formula; symmetry; system; expt.; method; remark; result
Ge₂Si; P2₁/m; -; -; GFN1-xTB (tight binding); -; calculated gap between the highest occupied and lowest unoccupied levels 0.126 eV
CuAl₄; -; film, in (001) orientation,, about 12 Å thick ({311} on the underlying cubic axes), with Sn for the outermost Al; -; PBE+D3(BJ); -; work function Φ 4.0 eV
GaAlInP₃; P3m1; Hg_Al, 1 in 4; -; DFT-PBEsol; -; "unit-cell edge length a 3.961 Å; lattice parameter c 9.797 Å; mean dopant-site bond length (CN = 4) 2.512 Å; relative change in volume per atom 1.195 %"
Fe₂RuPb(110) surface; Fm-3m; 8.7 Å film; -; DFT-PBE; doubtful: it includes the strain energy of another functional's geometry; surface energy 0.5 J m⁻²
orthorhombic GeS; Pnma; sheet, 1 layer; GeS (orthorhombic (GeS-type, Pnma)): ionisation energy = 5.7 eV (photoemission); rev-vdW-DF2; -; ionization potential (IP) 5.1 eV
Pb₃ZrTi₂O₉; Pmm2; V_O⁰ (site 2 of 6), 30-atom cell, from the pure elements; -; DFT-PBEsol; doubtful: it includes the strain energy of another functional's geometry; energy of formation 4.8 eV
Hf₂Ti₂CN₃; R-3m; V_N⁰ (next to 3 Hf and 3 Ti), 32-atom cell; -; optB88-vdW; -; DOS within ~0.4 eV of EF 0.307 states/eV per atom
Rb₂Cd₈As₅P; Pm; -; -; SevenNet-l3i5 (machine-learned potential); -; volume 28 A^3/atom
HgZn2Te3; P3m1; (11-20) surface, 4.4 Å film; -; HSE06@PBE; -; calculated energy gap 2.7 eV
Bi2Sb2S3Te3; -; sheet; -; DFT-r2SCAN; doubtful; CBM depth below vacuum 5.1 eV
Hg₂SSe; P6₃mc; -; -; PET-MAD-S 1.6 (machine-learned potential); -; "elastic stiffness coefficient c44 11.66 GPa; Hill-averaged Poisson ratio 0.376; polycrystalline longitudinal sound velocity 2.982 km s⁻¹; polycrystalline transverse sound velocity 1.330 km s⁻¹; θD^el 147.2 K"
BiBr₃; C2/m; two-dimensional (2D) nanosheet, 1 layer; -; PET-OMat-S (machine-learned potential); doubtful: it includes the strain energy of another functional's geometry; ΔHf -0.9 eV atom⁻¹
Zn₂SSe(11-20) surface; R3m; 3.9 Å film; -; DFT (LDA); -; calculated smallest direct gap 2.527 eV
MgBe₃O₄(010) surface; Cm; 7.1 Å film; -; DFT-PBE; -; surface energy 0.8 J m⁻²
InAlAsSb; R3m; -; -; DFT-r2SCAN; -; DOS within ~0.4 eV of EF 0.372 states/eV per atom
wurtzite BP; -; -; BP (adamantine, F-43m): band gap = 2.0 eV (300 K); r2SCAN+D4; -; calculated energy gap 1.2 eV
Cd₃S₂Se(010) surface; Imm2; 6.3 Å film; -; Stillinger-Weber (force field); -; surface energy 0.9 J m⁻²
NaSbO₂; C2/c; -; -; LAK; -; "calculated largest Eg near the Fermi energy 1.920 eV; calculated gap between the highest occupied and lowest unoccupied levels 1.920 eV"
SnSSe; P63mc; -; SnSSe (alloy, P-3m1): band gap = 1.59 eV (nanostructure, diffuse reflectance); DFT (LDA); -; calculated energy gap 0.5 eV
Al₃Ga₃P₂As₃Sb; Cm; -; -; DFT (LDA); -; electron effective mass 0.17 m₀
Cd₂SSe(11-20) surface; R-3m; 8.0 Å film; -; optB86b-vdW; -; ionization potential (IP) 5.3 eV
diamond cubic Si; Fd-3m; (001) surface, 6.8 Å film, hydrogen-capped; -; r2SCAN+rVV10; doubtful: it includes the strain energy of another functional's geometry; surface energy referenced to the bulk and molecular H₂ 0.608 J m⁻²
AlBN₂; -; two-dimensional (2D) nanosheet; -; DFT-PBE; -; CBM depth below vacuum 2.0 eV
Zr₂NbCN₂(010) surface; Imm2; 4.5 Å film; -; SevenNet-l3i5 (machine-learned potential); -; surface energy 1.4 J m⁻²